DFT results

Zn2ScPd3 (P4/mmm); PBEsol (remark: without LO-TO splitting); highest-frequency Γ mode without LO–TO splitting 265 cm-1
2H-NbS2 (P63/mmc); LDA (remark: without LO-TO splitting); highest-frequency Γ mode without LO–TO splitting 416 cm-1; vs observed: NbS2 (3-layer polytype, R3m): highest zone-centre phonon 450 cm⁻¹ (Raman spectroscopy)